Crystal	Symmetry	System	Theory	Volume [Å³/atom]	measured
F6MnSc	P4/m, No. 83	-	r2SCAN+U	14.7	-
BrIrSe	R-3, No. 148	spin-unpolarized	r2SCAN+rVV10	21.8	-
Cr2F11K4Mg	Pmma, No. 51	-	r2SCAN+U	14.8	-
CInZr2 MAX phase	P63/mmc, No. 194	-	r²SCAN	18.4	-
Ba2O6TaTl	Fm-3m, No. 225	-	r²SCAN	15.0	-
BiCs2Cu	Cmcm, No. 63	-	r²SCAN	42.6	-
CoZnGe	Fddd	-	r²SCAN	13.7	-
AsMg3Ni2	Fd-3m, No. 227	-	r²SCAN	15.3	-
S12Sn2Ti5	C2/m, No. 12	-	r2SCAN+rVV10	21.0	-
half-Heusler MnPtSb	-	-	GGA-PBE	20.2	volume = 19.96 Å³/atom (diffraction)
B2Na2O13Te3	P1, No. 1	-	r²SCAN	10.5	-
Ir4PdTa5	P4/mmm, No. 123	-	r²SCAN	15.9	-
Au2GeLaSi	I4mm, No. 107	-	r²SCAN	20.3	-
AgHgF4	P4/mbm	-	r²SCAN	14.0	-
As4K2SiZn3	C222, No. 21	-	HSE	23.9	-
C4Li3Nb2Sc3	R-3m, No. 166	-	r²SCAN	15.7	-
BaNiF4	Cmc21	-	r2SCAN+U	14.6	volume = 14.59 Å³/atom (296 K, diffraction)
LiNiO2	I41/amd, No. 141	-	r2SCAN+U	8.3	-
Au2GeNiO4	P2/m, No. 10	-	r2SCAN+U	11.9	-
AuI5Mo3Se	P-1, No. 2	spin-unpolarized	r²SCAN	40.4	-
Mn2Na3O5	P-1, No. 2	-	r2SCAN+U	10.7	-
As2CuLa2	P63/mmc, No. 194	-	r²SCAN	24.5	-
AsAuF8	P-1, No. 2	-	r2SCAN+D4	14.0	-
GeOsRuTi	P4/nmm, No. 129	-	GGA-PBE	14.2	-